Simulation summary

Crystal & Space group & Case & Functional & Remark & Result & lab value \\
\hline
DyVO4 & I41/amd & - & HSEsol & - & a-axis lattice constant 7.064 Å; c 6.206 Å & a = 7.09, c = 6.27 Å (ZrSiO4 type) \\
scheelite-type BaWO$_4$ & - & r2SCAN-optimized structure & HSE & - & computed direct gap E$_g$^dir 6.38 eV & - \\
rutile MnF$_2$ & - & r2SCAN+U relaxed structure & CAM-B3LYP & - & computed direct gap E$_g$^dir 7.97 eV & band gap = 9.0 eV (rutile) \\
monoclinic CaCuP$_2$O$_7$ & P2$_1$/c, #14 & - & PBE+D3 & - & E$_{form}$ -2.2 eV atom⁻¹ & - \\
bcc Fe & - & - & PBEsol, at 300 K with vibrations, on the crystal relaxed again in that & - & mean atomic volume 11 Å^3/atom & volume = 11.73 Å³/atom (diffraction) \\
rhombohedral PtTe & R-3m, #166 & - & B3LYP & - & mean atomic volume 25 Å^3/atom & volume = 22.65 Å³/atom (diffraction) \\
CaGeO3 perovskite & Pnma & - & r2SCAN+rVV10 & - & elastic constant C$_{33}$ 354 GPa; elastic constant C$_{44}$ 136 GPa; elastic constant C$_{66}$ 151 GPa & - \\
C & Fd-3m & - & BLYP & - & orientation-averaged shear modulus G 502 GPa; Young's modulus of a randomly oriented polycrystal 1067 GPa; polycrystalline Poisson's ratio ν 0.0635; elastic constant C$_{11}$ 1024 GPa; elastic constant C$_{12}$ 98.9 GPa; elastic constant C$_{13}$ 98.9 GPa & shear modulus = 530 GPa (diamond), Young's modulus = 1200 GPa (diamond, 298 K), Poisson's ratio = 0.07 (diamond, indenter), C11 = 1076 GPa (diamond, single crystal, 298 K, adiabatic), C12 = 127 GPa (diamond, single crystal, 296 K, Brillouin scattering) \\
rutile NiF2 & P42/mnm & - & BLYP & - & longitudinal wave velocity v$_l$ 5.86 km s⁻¹; transverse sound velocity v$_t$ 2.99 km s⁻¹; Debye temperature θ$_D$ 430 K & longitudinal speed of sound = 6.147 km/s (rutile, 300 K, isotropic Hill average from single-crystal elastic constants, ultrasonic pulse), transverse speed of sound = 3.088 km/s (rutile, 300 K, isotropic Hill average from single-crystal elastic constants, ultrasonic pulse), Debye temperature = 461.9 K (rutile, 300 K, from elastic constants, from Hill average sound velocities at room temperature, ultrasonic pulse) \\
α-Dy & - & - & AM05 & - & elastic constant C$_{33}$ 88.1 GPa; elastic constant C$_{44}$ 25.1 GPa; elastic constant C$_{66}$ 26.3 GPa & C33 = 78.7 GPa (hcp, single crystal, 298 K), C44 = 24.3 GPa (single crystal), C66 = 26.4 GPa (hexagonal, single crystal, 4.2 K) \\
rutile (TiO$_2$) & - & - & r2SCAN0 & - & computed electronic band gap 4.5 eV & band gap = 3.0 eV (rutile, bulk) \\
zircon (ZrSiO$_4$) & - & - & HSE & - & elastic constant C$_{33}$ 491 GPa; elastic constant C$_{44}$ 111 GPa; elastic constant C$_{66}$ 49.7 GPa & C33 = 500.4 GPa (zircon, 293 K, resonant ultrasound spectroscopy), C44 = 113.5 GPa (zircon, 293 K, resonant ultrasound spectroscopy), C66 = 48.5 GPa (ultrasonic pulse superposition and phase comparison) \\
filled skutterudite PrFe$_4$P$_{12}$ & - & - & vdW-DF2 & - & bulk modulus B$_0$ 113 GPa & - \\
rhombohedral Ni$_3$TeO$_6$ & R3, #146 & r2SCAN+U relaxed structure & HSE & - & computed electronic band gap 3.3 eV & optical gap = 2.6 eV (roughly, the onset of strong interband transitions, at 4.2 and 300 K, from optical transmittance, on a single crystal) \\
rhombohedral RbBO$_2$ & R-3c, #167 & - & RPBE & - & E$_{form}$ -2.2 eV atom⁻¹ & formation enthalpy = -232 kcal/mol (298 K) \\
Ba2SmInTe5 & Cmc21 & - & RPBE & - & E$_{form}$ -1.3 eV atom⁻¹ & - \\
SmCrO3 & Pnma & - & B3LYP & 4f levels left out & computed direct gap E$_g$^dir 4.54 eV & - \\
CdMoTeO6 & P-421m & - & MS2 & - & mean atomic volume 14 Å^3/atom & volume = 14.05 Å³/atom (diffraction) \\
rhombohedral GdFe$_3$(BO$_3$)$_4$ & R32, #155 & - & AM05 & - & orientation-averaged shear modulus G 47.3 GPa; Young's modulus of a randomly oriented polycrystal 129 GPa; polycrystalline Poisson's ratio ν 0.368; elastic constant C$_{11}$ 297 GPa; elastic constant C$_{12}$ 179 GPa; elastic constant C$_{13}$ 100 GPa & - \\
millerite (NiS) & - & - & HSE06+D3 & D3 may have made this false & E$_{form}$ -0.6 eV atom⁻¹ & formation enthalpy = -0.425 eV/atom (millerite, 298.15 K) \\
ordered chalcopyrite ZnSnP$_2$ & - & - & r2SCANh & - & electronic part of the relative permittivity (ε$_{el}$) 9.73 & electronic permittivity = 8.08 (chalcopyrite, 300 K) \\
CdCl2-type NiCl$_2$ & - & r2SCAN+U+rVV10 relaxed structure & G0W0@r2SCAN & by VASP & computed electronic band gap 4.4 eV & band gap = 4.7 eV (single crystal, 100 K, photoconductivity) \\
cubic HgIn$_2$S$_4$ & Fd-3m, #227 & r2SCAN-optimized structure & an optimally tuned hybrid with spin-orbit coupling & - & computed electronic band gap 1.5 eV & band gap = 2.0 eV (spinel, 300 K, direct, optical) \\
Heusler Co$_2$TiSn & Fm-3m, #225 & - & RPBE & - & magnetic moment 0.5 μB/atom & saturation moment per atom = 0.49 μB \\